Computed values

When tetragonal Ba₃SrZr₂Pb₂O₁₂ [I4mm] is calculated with PBEsol, the computed electronic band gap is 0.70 eV. We ran SevenNet-0 (machine-learned potential) on orthorhombic Ca₂HfSnO₆ [Amm2] and found that its E_f is -2.74 eV atom⁻¹. We ran PBEsol on CaLaAlO4 [I4mm] and found that its effective mass of electrons is 0.63 m₀. When hcp Lu is calculated with LDA, the DOS near EF (about ±0.2 eV) is 1.583 states/eV per atom and the Fermi-surface average of vF is 3.100 10⁵ m/s. We ran PBE on rhombohedral Cs₂Al₂SO₃ [R3̄m] (+1.5% biaxial strain parallel to (0001), zero out-of-plane strain) (remark: doubtful) and found that its direction-averaged hole mass mh (harmonic mean) is 1.874 m₀. We ran r²SCAN on AlH3 [R-3c] (-1.5% biaxial strain in the (10-10) plane) and found that its energy difference ΔE with respect to the unstrained lattice is 1.581 meV per atom and its average in-plane stress (tensile positive) is -1.993 GPa. When trigonal ordered Ta₀.₅Nb₀.₅P [P3m1] is calculated with PBE, the cell volume per atom is 19.6 Å^3/atom. When tetragonal Li₂CaSiO₄ [I4̄2m] (pressurized to 5 GPa) is calculated with PET-MAD-S 1.6 (machine-learned potential), the cell volume per atom is 9.7 Å^3/atom. Measurements on Li2CaSiO4 (I-42m) at ambient pressure find a volume of 10.33 Å³/atom (diffraction). We ran HSE06@PBE on HfSe2 [P42/nmc] (at 2 GPa) and found that its computed electronic band gap is 0.91 eV. Experimentally, HfSe2 (P-3m1) has a band gap of 1.13 eV (n-type). When an atomically thin sheet of ZrSSe is calculated with PBE, the computed smallest direct gap is 1.231 eV. When monoclinic ordered Hf₀.₅Zr₀.₅O₂ [Pc] (-1% uniaxial deformation along [100]) is calculated with PBE, the distance from Zr to its farthest first-shell neighbor is 2.288 Å and the ⟨ε⊥⟩ is 0.267 %. When orthorhombic CoRh [Cmcm] is calculated with PBE (remark: not the ground state), the net magnetic moment μ is 1.12 μB per atom. When trigonal LiCoAlF₆ [P3̄1c] is calculated with PBE+U, the cell volume per atom is 10.5 Å^3/atom. When rhombohedral SnGe₄STe₄ [R3m] (+1.5% uniaxial deformation along [112̄0]) is calculated with rev-vdW-DF2, the cell volume per atom is 27.3 Å^3/atom. We ran GLLB-SC on KSrCO3F [P-6m2] (-2% biaxial strain in the (0001) plane) (remark: doubtful) and found that its direction-averaged hole mass mh (harmonic mean) is 2.768 m₀. We ran PBE+U on orthorhombic EuPdGa₃ [Cmcm] and found that its cell volume per atom is 20.5 Å^3/atom. When Cs2SnF6 [Fm-3m] is calculated with r²SCAN, the D_calc is 4.298 g cm⁻³, the ⟨dNN⟩ is 2.259 Å, the cell parameter a is 9.167 Å and the mean Sn-site bond distance (CN = 6) is 1.974 Å. We ran LAK on tetragonal NaHgAs [P4/nmm] and found that its DOS near EF (about ±0.2 eV) is 0.137 states/eV per atom. When Li2BaTa2O7 [I4/mmm] (-1.5% uniaxial strain along [110]) is calculated with PBEsol, the effective mass of electrons is 0.41 m₀. We ran PBE on zinc-blende CdSe (pressurized to 4 GPa) and found that its computed electronic band gap is 0.65 eV. As measured, CdSe (zincblende, F-43m) at ambient pressure has a band gap of 1.67 eV. We ran PBEsol+D3(BJ) on Sb2STe2 [R3m] (remark: without LO-TO splitting) and found that its highest Γ-point phonon frequency is 212 cm-1. When NbRuCN [P3m1] is calculated with WC, the DOS near EF (about ±0.2 eV) is 0.639 states/eV per atom and the Fermi-surface average of vF is 3.022 10⁵ m/s. We ran MACE-MPA-0 (machine-learned potential) on PdRh2O4 [Fd-3m] and found that its B0 is 165 GPa. We ran PBEsol on hexagonal ordered Ta₀.₅Nb₀.₅Co₂ [P6̄m2] (non-spin-polarized) and found that its DOS near EF (about ±0.4 eV) is 1.447 states/eV per atom and its ΔE vs. the FM-initialized calculation is 0.08 meV per Co atom.